First-principles data

DFT (PBE) predicts that ruthenium aluminum boride (Ru2AlB2) in Cmmm, orthorhombic has a volume of 10.7 Å^3/atom.

r2SCAN meta-GGA predicts that CoPS in Pmn21, orthorhombic has a volume of 13.4 Å^3/atom.

r2SCAN meta-GGA predicts that intermetallic HfFe4Sn in F-43m, cubic has a volume of 14.7 Å^3/atom.

Experiment gives C5H5NBrCl (P21/m) a volume of 13.26 Å³/atom (295 K, diffraction). r²SCAN+D4 predicts that C5H5NBrCl in P21/m, monoclinic has a volume of 12.6 Å^3/atom.